mBEEF run on LiCuHgSiS4 (I-4) finished: computed smallest direct gap = 1.295 eV
r²SCAN+D4 run on SOI2 (P21/m) finished: computed smallest direct gap = 1.437 eV
HSEsol run on Si5Ge4Sn (Imm2) finished: computed smallest direct gap = 0.531 eV
r²SCAN+D3(BJ) run on C10H4F3NO2S (P21/c), at 6 GPa finished: computed smallest direct gap = 2.823 eV
CAM-B3LYP run on stannite Cu2HgSnSe4 finished: computed smallest direct gap = 2.592 eV [measured: band gap 0.17 eV (tetragonal)]
rVV10 run on C4H4N8 (P21/c), at 0.5 gigapascals finished: computed smallest direct gap = 2.206 eV
HSE06 hybrid DFT run on Ca6SnSiO2 (P4/mmm), ε_biax = +1.2% in the (110) plane finished: computed smallest direct gap = 0.364 eV
HSE06@PBE run on Ga2AlAs3 (I-4m2), +2.4% (001) biaxial strain, out-of-plane dimension fixed finished: computed smallest direct gap = 1.154 eV
rev-vdW-DF2 run on trigonal Se, shear strain of +2.25% between the [0001] and [1-100] directions (remark: doubtful: it relaxed to a cell whose proportions differ from the given one's by over 8%) finished: computed smallest direct gap = 0.460 eV [measured: unstrained Se (P3221): smallest direct gap 1.95 eV (at an unstated temperature)]
HSE06 hybrid DFT run on SrTiO3 (Amm2) finished: computed smallest direct gap = 3.834 eV [measured: SrTiO3 (Pm-3m): smallest direct gap 3.74 eV (photoelectrolysis quantum efficiency)]
DFT-LDA run on W4SeTe7 (P3m1) finished: computed smallest direct gap = 0.615 eV
evGW0@r²SCAN run on La2ScGaO6 (C2/m), using the La2ScAlO6 cell parameters finished: computed smallest direct gap = 6.157 eV